Within vdW-DF-C09, monoclinic ordered GaTe0.25Se0.75 in Cm, no. 8 (+0.8% uniaxial strain along [010]) (remark: doubtful: the differences between the cells may be largely numerical noise or rounding) is found to have an electron band mass of 0.12 m_0.
Within PBEsol+SOC, MnFeGe in P63/mmc (at 3 GPa) is found to have a near-Fermi-level density of states (DOS, window half-width ≈ 0.2 eV) of 0.744 states/eV per atom, a largest atomic spin magnetic moment of 2.232 μ_B and a maximum absolute site-resolved orbital moment m_orb of 0.017 μ_B.
HgCd3Se2Te2 in R3m (-2% biaxial strain in the (10-10) plane) was studied in PET-OMAD-S (machine-learned potential), where its E_strained − E_unstrained equals 4.832 meV atom⁻¹ and its average in-plane normal stress (+ tensile, − compressive) equals -1.223 GPa.
Within DFT (r2SCAN), cubic PuRh3 in Pm-3m, no. 221 (+1.2% biaxial strain in the (111) plane) is found to have a volume of 15.8 Å3/atom. Experiment gives unstrained PuRh3 (Pm-3m) a volume of 16.51 Å³/atom (diffraction).
Within AM05, rhombohedral FeZnPb2O6 in R3, no. 146 is found to have a net magnetization of 0.41 Bohr magnetons per atom.
Within MN15-L, rhombohedral Nb2W3 in R-3m, no. 166 is found to have a theoretical energy band gap of 0.00 eV.
Within PET-OMAD-S (machine-learned potential), ZrAuSn in P-6m2 is found to have a Debye temperature from elastic constants of 252.6 K.
A15 Nb3Au (-3% biaxial strain in the (111) plane) was studied in DFT (PBEsol), where its theoretical energy band gap equals 0.00 eV. Measurements on unstrained Nb3Au (A15, Pm-3n) find a band gap of 0 eV (a metal, no gap).
trigonal ZrMo2O8 in P-3m1, no. 164 (-1% uniaxial strain along [11-20]) was studied in rev-vdW-DF2, where its E_strained − E_unstrained equals 0.284 meV atom⁻¹ and its uniaxial stress (tension positive) equals -0.487 GPa.
Within B3LYP, orthorhombic MgHg2ZnTe4 in Pmm2, no. 25 is found to have a theoretical energy band gap of 1.40 eV.
tetragonal CrCu3 in I4/mmm, no. 139 was studied in DFT (r2SCAN), where its polycrystalline shear wave velocity equals 2.698 km/s and its Debye temperature from elastic constants equals 388.8 K.
tetragonal Bi2FeScO6 in P4/mmm, no. 123 was studied in PBEsol+SOC, where its net magnetization equals 0.20 Bohr magnetons per atom.
Within hybrid DFT (HSE06), InPd6Te in P4/mmm (-1% uniaxial strain along [110]) is found to have a near-Fermi-level density of states (DOS, window half-width ≈ 0.2 eV) of 0.310 states/eV per atom, an E_strained − E_unstrained of 0.797 meV atom⁻¹ and a uniaxial stress (tension positive) of -1.512 GPa.
Within DFT (r2SCAN), trigonal MgMnTeO6 in P312, no. 149 (at 6 GPa) (remark: not the ground state) is found to have a hole effective mass (harmonic mean over directions) of 2.662 m_0 and a largest atomic spin magnetic moment of 2.770 μ_B.
Ta12Os3Ru in I4/mmm was studied in PBEsol+DMFT, where its theoretical energy band gap equals 0.00 eV.
Ti4TaCrGe4 in P3m1 was studied in DFT (r2SCAN), where its near-Fermi-level density of states (DOS, window half-width ≈ 0.2 eV) equals 0.460 states/eV per atom, its spin polarisation near the Fermi level equals -38.18 % and its largest atomic spin magnetic moment equals 2.991 μ_B.
Within hybrid DFT (HSE06), rhombohedral KFeSe3 in R-3m, no. 166 is found to have a net magnetization of 0.02 Bohr magnetons per atom.
orthorhombic CsMg2Be2As3 in Pmmm, no. 47 was studied in DFT (r2SCAN), where its hole effective mass (harmonic mean over directions) equals 0.420 m_0.
Within OFR2, monoclinic AuSn2Sb3 in Cm, no. 8 (Cm order) (remark: doubtful: it includes the strain energy of another functional's geometry) is found to have an E − E(Cc ordering) of 15.01 meV atom⁻¹.
Fe9Al8In4 in P1 (+1.5% biaxial strain in the (100) plane) was studied in DFT (r2SCAN), where its net magnetization equals 0.92 Bohr magnetons per atom.
Within DFT (PBEsol), rhombohedral KScSSe in R3m, no. 160 is found to have an electron band mass of 0.64 m_0.
rhombohedral Sc3In2Ga2N7 in R3m, no. 160 was studied in MACE-MPA-0 (machine-learned potential) (remark: without LO-TO splitting), where its highest Γ-point phonon frequency equals 557 cm^-1.
Within mTASK, trigonal NaLiZnTe2 in P3m1, no. 156 (+3% biaxial strain in the (0001) plane) is found to have an electron band mass of 0.19 m_0.
Within DFT (PBEsol), tetragonal Ba2CoZnN in P4/mmm, no. 123 is found to have a compression modulus of 60 GPa.